{"formula": "orthorhombic BiOF (bismuthyl fluoride)", "sg": "Pbcm, #57", "xc": "r2SCAN", "theoretical smallest same-k valence-to-conduction gap with SOC [eV]": 3.21, "experiment": "BiOF (P4/nmm): band gap = 3.93 eV (powder, diffuse reflectance)"}
{"formula": "tetragonal La2 Pt2 Te1", "sg": "P4/mbm, #127", "xc": "r²SCAN+rVV10", "elastic stiffness constant C11 [GPa]": 106, "elastic stiffness constant C12 [GPa]": 88.5, "elastic stiffness constant C13 [GPa]": 63.9, "elastic stiffness constant C33 [GPa]": 161, "elastic stiffness constant C44 [GPa]": 24.2, "elastic stiffness constant C66 [GPa]": 31.5}
{"formula": "cubic Co1 Mn5 S8", "sg": "F-43m, #216", "xc": "r2SCAN", "atomic volume [Å³ per atom]": 18.0}
{"formula": "tetragonal Ga4 Ir1 La2 Zn3", "sg": "P-4m2, #115", "xc": "r2SCAN", "interband part of Im ε(ω) at a photon energy of 0.5 eV": 61, "interband part of Im ε(ω) at a photon energy of 0.75 eV": 39, "interband part of Im ε(ω) at a photon energy of 1 eV": 35, "interband part of Im ε(ω) at a photon energy of 1.25 eV": 27, "interband part of Im ε(ω) at a photon energy of 1.5 eV": 27, "interband part of Im ε(ω) at a photon energy of 2 eV": 19}